SnTiMoSe6 (P3m1), on the lattice of SnZrMoSe6 by hybrid DFT (HSE06) (remark: doubtful) -> net magnetic moment μ 0.02 μ_B/atom
Mn2CoGe (P4/mmm), -3% biaxial strain in the (001) plane by DFT-LDA -> net magnetic moment μ 1.27 μ_B/atom; vs measured: unstrained Mn2CoGe (F-43m): saturation moment per atom = 0.7475 μB (polycrystal, 5 K, SQUID)
VTi3S4Te4 (P3m1), on the lattice of VSn3S4Te4 by TPSS -> net magnetic moment μ 0.10 μ_B/atom
double perovskite La2ZnIrO6, at 5 GPa by DFT (PBEsol) -> net magnetic moment μ 0.09 μ_B/atom
Y2MnNi4As3 (P-4m2) by hybrid DFT (HSE06) -> net magnetic moment μ 0.46 μ_B/atom
CmPt2 (Fd-3m), at 12 GPa by PBEsol+SOC -> net magnetic moment μ 2.18 μ_B/atom
CoSi4O10 (P4/ncc) by BEEF-vdW -> net magnetic moment μ 0.20 μ_B/atom
Co3N (P6322), -1.6% biaxial strain in the (10-10) plane by HSEsol -> net magnetic moment μ 1.00 μ_B/atom
Rb2MoOCl5 (I4mm) by DFT-LDA -> net magnetic moment μ 0.11 μ_B/atom
SrRuTeO6 (P312), -1.5% biaxial strain in the (0001) plane by DFT (PBEsol) -> net magnetic moment μ 0.22 μ_B/atom
Co3Ag4Cu (P2/m), +1% biaxial strain in the (001) plane by DFT (PBEsol) -> net magnetic moment μ 0.63 μ_B/atom
LaCeCu2Si2 (P-3m1) by r2SCAN+SOC -> net magnetic moment μ 0.15 μ_B/atom
VSe (P63/mmc) by TASK (remark: not the ground state) -> net magnetic moment μ 1.50 μ_B/atom
Cs2MnF4 (I4/mmm) by DFT (PBEsol) -> net magnetic moment μ 0.71 μ_B/atom
Co5Ni3 (Cmmm) by DFT (PBEsol) -> net magnetic moment μ 1.24 μ_B/atom
Fe10Ga5Si (Immm) by DFT-LDA -> net magnetic moment μ 0.99 μ_B/atom
Ru2CoPt4Cu (P4/mmm), -1% biaxial strain in the (001) plane by DFT (r2SCAN) -> net magnetic moment μ 0.75 μ_B/atom
CoPt4Ni3 (I4/mmm), at 4.5 GPa by TPSS -> net magnetic moment μ 0.69 μ_B/atom
W3VCrN5 (R3m) by DFT (r2SCAN) (remark: not the ground state) -> net magnetic moment μ 0.49 μ_B/atom
L10 NiFe (P4/mmm), +2.25% uniaxial strain along [110], other dimensions held by LDA (VWN) -> net magnetic moment μ 1.57 μ_B/atom; vs measured: unstrained NiFe (alloy, Fm-3m): saturation moment per atom = 1.64 μB (magnetic induction)
Nb3VS6Se2 (P3m1) by rVV10 (remark: doubtful: a missing or small moment may come from starting with too little spin, or none) -> net magnetic moment μ 0.14 μ_B/atom
RbTmSe2 (R-3m) by hybrid DFT (HSE06) -> net magnetic moment μ 0.50 μ_B/atom
CoIn2GeO6 (R3) by DFT (PBEsol) -> net magnetic moment μ 0.30 μ_B/atom
Co3Ni3Al5Ge (Cmm2), on the lattice of Co3Ru3Al5Ge by DFT (PBEsol) -> net magnetic moment μ 0.16 μ_B/atom